DFT results

In the lab, unstrained WS2 (P63/mmc) shows a volume of 17.68 Å³/atom (diffraction). WS2 (space group P63/mmc) (+1.5% uniaxial strain along [1-100]) was studied in PBE+D3(BJ), where its volume equals 17.6 Å3/atom.
Within DFT (LDA), CdCl2-type NiCl2 (space group R-3m) (+1% biaxial strain in the (0001) plane) (remark: without LO-TO splitting) is found to have a highest Γ-point phonon frequency of 283 cm⁻¹.
Within DFT-PBE, CdZnS2 (space group No. 156) is found to have a calculated Eg (direct) of 1.418 eV.
Within DFT (r2SCAN), LuRu3C (space group No. 221) ((110) biaxial strain, ε = -1.2%) is found to have a volume of 13.6 Å3/atom.
A sheet of GeSb2Te4 was studied in HSE03 (remark: doubtful), where its conduction band minimum below the vacuum level equals 4.04 eV.
Zr10V3Ge (space group P63/mmc) was studied in DFT-PBE, where its ΔHf equals -0.04 eV/atom.
Within SevenNet-l3i5 (machine-learned potential), Ba3ZrNb2O9 (space group P4/mmm) (remark: without LO-TO splitting) is found to have a highest Γ-point phonon frequency of 519 cm⁻¹.
Within DFT (r2SCAN), CsSnBrI2 perovskite (space group P4/mmm) (-0.75% biaxial strain in the (001) plane) is found to have a mean in-plane stress (negative in compression) of -0.364 GPa.